rhombohedral ordered NaSn0.5Ge0.5Br3 [R3] / MACE-MPA-0+D3(BJ) (machine-learned potential) (remark: without LO-TO splitting) / top zone-centre optical mode: 166 cm^-1
monoclinic PbSnO3 [C2/m] / BLYP / calculated minimum vertical band gap: 1.855 eV; vs experiment: PbSnO3 (Fd-3m): band gap = 2.8 eV (powder, UV-vis diffuse reflectance)
trigonal TiMo3S5Se3 [P3m1] / optB86b-vdW (remark: doubtful: it includes the strain energy of another functional's geometry) / ΔE_f: -0.81 eV/atom
tetragonal ordered W0.5Mo0.5Ge2 [P4/mmm] / HSE06 / DOS within ~0.4 eV of E_F: 0.129 states/eV per atom
tetragonal ordered Ba0.5Ca0.5O [P4/mmm] / DSH / calculated energy gap: 4.90 eV
Sc2PtPd [P4/mmm] / PET-OMat-S (machine-learned potential) / bulk modulus K: 122 GPa
tetragonal MgY2ZrN4 [I-42m] / r²SCAN+D3(BJ)-ATM / V/N: 16.2 Å^3/atom
monoclinic InAl3N3P [Pm], -0.75% biaxial strain in the (001) plane / SevenNet-0+D3(BJ) (machine-learned potential) / V/N: 13.7 Å^3/atom
zinc-blende BP, -2% uniaxial strain along [110] / B1WC / calculated energy gap: 1.84 eV; vs experiment: unstrained BP (F-43m): band gap = 2.0 eV (298 K)
KSrHgSb [F-43m] / HSE06 / calculated energy gap: 1.36 eV
B19 MoRh, -1.2% uniaxial strain along [010] / r²SCAN / V/N: 14.4 Å^3/atom
monoclinic Ga3NSb2 [Cm] / r²SCAN / highest phonon frequency at q = 0 for the cell used in the calculation: 593.0 cm^-1
rhombohedral Au8SeF6 [R-3] / mTASK / DOS within ~0.4 eV of E_F: 0.265 states/eV per atom
orthorhombic CsPSO2 [Immm] / PBEsol+D3(BJ) (remark: doubtful: it relaxed to a cell whose proportions differ from the given one's by over 8%) / ΔE_f: -1.73 eV/atom
tetragonal AgIr2Cu [P4/mmm] / PET-OMat-S (machine-learned potential) / lowest q = 0 optical phonon frequency ν_opt (minus sign if imaginary): 65.22 cm^-1
monoclinic W2MoS5Se [Cm] / GFN1-xTB (tight binding) (remark: doubtful: it relaxed to a cell whose proportions differ from the given one's by over 8%) / CBM effective mass: 0.84 m_0
Cd2HgZn2Se5 [R3m] / HSE06 / ΔE_f: -0.69 eV/atom
orthorhombic MgB2C2 [Pnnm], +1.8% shear strain between [010] and [001] / PBEsol / static dielectric constant κ: 13.2
cubic MgLaScIn [F-43m] / r²SCAN / V/N: 26.6 Å^3/atom
monoclinic ordered SrTe0.2S0.6Se0.2 [Cm] / r²SCAN / direction-averaged optical dielectric constant: 4.618 / static refractive index n(0) averaged over directions: 2.149
monoclinic CaP2O6 [C2/m] / HSE06 (remark: doubtful) / hole effective mass m_h* harmonically averaged over directions: 1.022 m_0
YAl2N3 [Cmc21] / r²SCAN (remark: without LO-TO splitting) / top zone-centre optical mode: 757 cm^-1
FeNbF6 [Fm-3m], -0.5% biaxial strain in the (001) plane / LDA / V/N: 15.2 Å^3/atom; vs experiment: unstrained FeNbF6 (R-3): volume = 14.85 Å³/atom (diffraction)
tetragonal CuAl2SbSe2 [I-4m2] / PBEsol / C44: 35.73 GPa / Poisson's ratio from the Hill-averaged bulk and shear moduli: 0.312 / isotropic aggregate V_P: 4.692 km/s / polycrystalline transverse sound velocity: 2.454 km/s / Debye temperature from elastic wave velocities: 283.7 K